Simulation summary

1. radium zinc silicide RaZn2Si2 [I4/mmm, tetragonal]: r2SCAN volumetric elastic modulus 64 GPa, shear modulus G 45 GPa, modulus of elasticity 109 GPa
2. Na6SbOI [F-43m, cubic]: r2SCAN+rVV10 volumetric elastic modulus 20 GPa, shear modulus G 12 GPa, modulus of elasticity 31 GPa
3. Y3Ag3Sn2Se8 [R-3m]: r2SCAN+rVV10 volumetric elastic modulus 62 GPa, shear modulus G 24 GPa, modulus of elasticity 64 GPa
4. beta-Be3N2: r2SCAN volumetric elastic modulus 223 GPa, shear modulus G 189 GPa, modulus of elasticity 442 GPa
5. cubic perovskite TlMnCl3 [Pm-3m]: r2SCAN+U volumetric elastic modulus 39 GPa, shear modulus G 19 GPa, modulus of elasticity 49 GPa
6. silver gold sulfide Ag3Au5S4 [P-1, triclinic]: r2SCAN+rVV10 volumetric elastic modulus 49 GPa, shear modulus G 7 GPa, modulus of elasticity 21 GPa
7. intermetallic CaZn [Cmcm, orthorhombic]: r2SCAN+rVV10 volumetric elastic modulus 36 GPa, shear modulus G 15 GPa, modulus of elasticity 40 GPa
8. cesium lithium sulfide Cs3LiS2 [P2_1/m, monoclinic]: r2SCAN volumetric elastic modulus 17 GPa, shear modulus G 7 GPa, modulus of elasticity 18 GPa
9. copper mercury sulfide Cu2HgS2 [C2, monoclinic]: r2SCAN volumetric elastic modulus 28 GPa, shear modulus G 9 GPa, modulus of elasticity 24 GPa
10. cesium indium tin telluride CsInSn2Te6 [P1, triclinic]: PBEsol volumetric elastic modulus 15 GPa, shear modulus G 8 GPa, modulus of elasticity 20 GPa
11. ferroelectric LiTaO3 [R3c, rhombohedral]: r2SCAN volumetric elastic modulus 133 GPa, shear modulus G 93 GPa, modulus of elasticity 226 GPa; vs measured: bulk modulus = 126.36 GPa (trigonal, 298 K, Hill average of measured adiabatic single-crystal elastic constants), shear modulus = 92.02 GPa (trigonal, 298 K, Hill average of single-crystal elastic constants), Young's modulus = 200 GPa (approximate value)
12. TeO3 [R-3c]: r2SCAN volumetric elastic modulus 112 GPa, shear modulus G 116 GPa, modulus of elasticity 259 GPa
13. hexagonal Mg3BN3: r2SCAN volumetric elastic modulus 108 GPa, shear modulus G 41 GPa, modulus of elasticity 110 GPa
14. cesium molybdenum sulfide CsMo3S3 [P6_3/m, hexagonal]: r2SCAN+rVV10 volumetric elastic modulus 40 GPa, shear modulus G 21 GPa, modulus of elasticity 54 GPa
15. barium strontium titanium nitride BaSrTi2N4 [P4mm, tetragonal]: r2SCAN volumetric elastic modulus 118 GPa, shear modulus G 52 GPa, modulus of elasticity 137 GPa
16. Li2CrO4 [Fd-3m]: r2SCAN volumetric elastic modulus 78 GPa, shear modulus G 44 GPa, modulus of elasticity 110 GPa
17. calcium rhodium boride CaRh3B2 [P6/mmm, hexagonal]: r2SCAN volumetric elastic modulus 207 GPa, shear modulus G 112 GPa, modulus of elasticity 284 GPa
18. barium calcium antimonide BaCaSb [I4/mmm, tetragonal]: r2SCAN+rVV10 volumetric elastic modulus 32 GPa, shear modulus G 23 GPa, modulus of elasticity 55 GPa
19. beta-Mg3As2 [P-3m1]: r2SCAN volumetric elastic modulus 59 GPa, shear modulus G 26 GPa, modulus of elasticity 69 GPa
20. half-Heusler TaRhSn: r2SCAN volumetric elastic modulus 181 GPa, shear modulus G 76 GPa, modulus of elasticity 201 GPa
21. Ti3Pt3ZnSb2 [P3m1]: r2SCAN volumetric elastic modulus 146 GPa, shear modulus G 53 GPa, modulus of elasticity 142 GPa
22. silver yttrium selenide AgYSe2 [P-3m1, trigonal]: PBEsol volumetric elastic modulus 68 GPa, shear modulus G 22 GPa, modulus of elasticity 60 GPa
23. alabandite (MnS): r2SCAN volumetric elastic modulus 84 GPa, shear modulus G 48 GPa, modulus of elasticity 120 GPa; vs measured: bulk modulus = 72 GPa (alabandite, powder, isothermal, static compression)
24. NbNTe [P4/nmm, tetragonal]: r2SCAN+rVV10 volumetric elastic modulus 57 GPa, shear modulus G 29 GPa, modulus of elasticity 75 GPa
25. CdAl2GeN4 [I-42m, tetragonal]: r2SCAN volumetric elastic modulus 189 GPa, shear modulus G 100 GPa, modulus of elasticity 255 GPa
26. intermetallic AcPt2 [I4_1/amd, tetragonal]: r2SCAN volumetric elastic modulus 113 GPa, shear modulus G 24 GPa, modulus of elasticity 67 GPa
27. calcite-type AlBO3 [R-3c]: r2SCAN volumetric elastic modulus 227 GPa, shear modulus G 153 GPa, modulus of elasticity 375 GPa; vs measured: bulk modulus = 207.2 GPa (synchrotron powder XRD in a diamond anvil cell at room temperature)
28. intermetallic TiMn [Pm-3m, cubic]: r2SCAN volumetric elastic modulus 75 GPa, shear modulus G 60 GPa, modulus of elasticity 143 GPa
29. intermetallic Ti4NiBe [P4/mmm, tetragonal]: r2SCAN+rVV10 volumetric elastic modulus 137 GPa, shear modulus G 66 GPa, modulus of elasticity 170 GPa